Computed values

compound	space group	case	functional	calculated band-gap energy [eV]	experiment
PtSnZr$_2$	C2/m, monoclinic	2/2 superlattice	HSE12s	0.00	-
ZnHgAs2P2	R3m	2 + 2 superlattice	SCAN+rVV10	0.00	-
Y$_3$PSb$_2$	I4/mmm, tetragonal	-	HSE06	0.00	-
body-centered cubic Au	-	-	sX-LDA	0.00	Au (phase not stated): band gap 0 eV (a metal, no gap)
chalcopyrite SnZnAs$_2$	-	-	GW (G0W0@HSE06)	0.79	band gap 0.7 eV (polycrystal, thermal gap from Arrhenius slope of high-temperature conductivity)
Nb$_2$LaSi$_2$C	P4/mmm, tetragonal	-	TPSS	0.00	-
MoWAsPBr2	P3m1, no. 156	(1,1) superlattice	GW (G0W0@HSE06)	0.72	-
PtPdGe	P4/nmm	-	LDA	0.00	-
Zn$_2$Ni$_2$Ge	P$\bar{3}$m1, trigonal	-	HSE06	0.00	-
In	I4/mmm, tetragonal	-	HSE12s	0.00	band gap 0 eV (a metal, no gap)
MoAs	I4$_1$md, tetragonal	-	mBEEF	0.00	-
InSeH	Pm	-	M05	3.16	-
PdCoLa$_2$Ge$_4$Si$_2$	P4mm, tetragonal	1/1 superlattice	HISS+SOC	0.00	-
In$_2$Ni$_2$Co$_2$CdMg	P$\bar{4}$m2, tetragonal	1/1 superlattice	HISS	0.00	-
LuOBr	-	two-dimensional structure, two monolayers in the same orientation, bromine above lutetium	HSE06+D3	5.16	-
Lu$_2$H$_2$ClI$_3$	P3m1, trigonal	-	optB88-vdW	3.17	-